When Al2PbS4 in I422 is calculated with PET-MAD-S 1.6 (machine-learned potential), the cell volume per atom is 23.2 Å³/atom.

When As2B5P2Sb in R3m is calculated with PET-OMAD-S (machine-learned potential), the cell volume per atom is 13.6 Å³/atom.

We ran DFT-r2SCAN on Ag2CdGeSe3Te in Cm and found that its cell volume per atom is 27.8 Å³/atom.

When Al2Cu2IrMo in Fmm2 is calculated with DFT-r2SCAN, the cell volume per atom is 13.8 Å³/atom.

We ran r²SCAN+rVV10 on Al2Cu2IrRu in Fmm2 and found that its cell volume per atom is 13.4 Å³/atom.

We ran DFT-r2SCAN on B2InN4Sc in P3m1 and found that its cell volume per atom is 10.3 Å³/atom.

In experiments on C6H11NO5 (P1) at ambient pressure, the volume is 8.15 Å³/atom (150 K, diffraction). When C6H11NO5 in P1 (at p = 2 GPa) is calculated with vdW-DF3-opt1, the cell volume per atom is 7.3 Å³/atom.

We ran BEEF-vdW on Ni5Pd5Ta2 in Pmmm (uniaxially strained by -1% along [010]) and found that its cell volume per atom is 14.0 Å³/atom.

When Ru8GaGe2 in Immm is calculated with DFT-r2SCAN, the cell volume per atom is 14.0 Å³/atom.

Measurements on unstrained AsSe (P21/c) find a volume of 26.63 Å³/atom (diffraction). When AsSe in P2_1/c (uniaxially strained by -1% along [010]) is calculated with rev-vdW-DF2, the cell volume per atom is 25.9 Å³/atom.

We ran DFT-r2SCAN on Au2GaGe2 in Cmc21 and found that its cell volume per atom is 20.8 Å³/atom.

We ran DFT-PBEsol on Ga2Po4Zn in Ama2 and found that its cell volume per atom is 32.4 Å³/atom.